DFT results

Task: estimate the GFN1-xTB (tight binding) result for Sn2Si3Ge3 (space group No. 8).
Answer: volume 24.9 Å³ per atom

Task: estimate the HISS result for Nb2CrMn (space group Fm-3m) (-1% uniaxial strain along [001]).
Answer: volume 14.2 Å³ per atom

Q: What does HSE06 hybrid DFT give for RaNaSF (space group P4/nmm)?
A: The volume is 24.0 Å³ per atom.

Q: What does SG4 give for Ba2NI (space group R-3m)?
A: The volume is 30.4 Å³ per atom.

Task: estimate the r2SCAN meta-GGA result for ScZrBi (space group No. 129).
Answer: volume 24.4 Å³ per atom

Task: estimate the DFT-LDA result for Mg2C3 (space group Pnnm) (-3.6% biaxial strain in the (001) plane).
Answer: volume 11.7 Å³ per atom

Q: What does PET-OMat-S (machine-learned potential) give for greenockite (CdS) (+1% uniaxial strain along [0001])?
A: The volume is 26.3 Å³ per atom.
As measured, unstrained CdS (P63mc) has a volume of 25.12 Å³/atom (diffraction).

Q: What does rigid-ion Morse (force field) give for pyrite-type SnO2 (space group Pa-3)?
A: The volume is 11.1 Å³ per atom.
Experimentally, SnO2 (P42/mnm) has a volume of 11.92 Å³/atom (diffraction).

Q: What does HSE06 hybrid DFT give for GdCo2Ge2 (space group No. 139) (remark: not the ground state; doubtful: the cell isn't fully relaxed)?
A: The volume is 16.3 Å³ per atom.

Q: What does DFT (PBEsol) give for AuAgIn3Sn (space group Pmm2) (at 4.5 GPa)?
A: The volume is 22.4 Å³ per atom.

Task: estimate the DFT (PBEsol) result for CsRbCa2P2 (space group No. 99).
Answer: volume 32.7 Å³ per atom

Q: What does Tersoff (force field) give for GeSi4 (space group No. 119) (at 0.5 GPa)?
A: The volume is 20.4 Å³ per atom.

Q: What does HSE06 hybrid DFT give for Zr4FeCo (space group No. 97)?
A: The volume is 18.5 Å³ per atom.

Q: What does DFT (PBEsol) give for KLaSTe (space group No. 160)?
A: The volume is 32.6 Å³ per atom.

Q: What does DFT (PBEsol) give for CaLa2PtO (space group No. 123)?
A: The volume is 22.1 Å³ per atom.

Task: estimate the DFT (PBEsol) result for Ca3CdO4 (space group No. 47).
Answer: volume 13.3 Å³ per atom

Q: What does MS1 give for Al3GaS4Te2 (space group No. 8)?
A: The volume is 26.3 Å³ per atom.

Task: estimate the HSE06 hybrid DFT result for PbGe3O8 (space group No. 148).
Answer: volume 9.5 Å³ per atom

Q: What does SCAN+rVV10 give for InP (space group No. 136)?
A: The volume is 26.7 Å³ per atom.
Measurements on InP (F-43m) find a volume of 25.27 Å³/atom (diffraction).

Task: estimate the r2SCAN meta-GGA result for Cd3Sn2ZnO6 (space group No. 5).
Answer: volume 16.8 Å³ per atom

Q: What does r²SCAN+SOC give for LiCu3TiSe4 (space group No. 215)?
A: The volume is 20.6 Å³ per atom.

Q: What does DFT (PBEsol) give for MgZn3O4 (space group No. 166)?
A: The volume is 9.6 Å³ per atom.

Task: estimate the DFT (PBEsol) result for Eu3Zn2Ga (space group No. 123).
Answer: volume 24.3 Å³ per atom

Q: What does r²SCAN+D3(BJ)-ATM+SOC give for LaZnSbN (space group R3m)?
A: The volume is 22.8 Å³ per atom.